Simulation summary

Mg3PdZn2 [P4/mmm] / r2SCAN+D3(BJ)+SOC / energy of formation -0.32 eV per atom
NaBaLaCl6 [P3, trigonal] / GGA-PBEsol (remark: doubtful) / hole mass (harmonic mean over directions) 1.018 m_e
MgCdSTe [P3m1], +1% uniaxial strain along [0001] / r²SCAN / calculated band gap 1.12 eV
SrGa4O7 [C2/c, monoclinic] / r²SCAN / volume 14.2 Å³ per atom [expt.: volume 14.11 Å³/atom (diffraction)]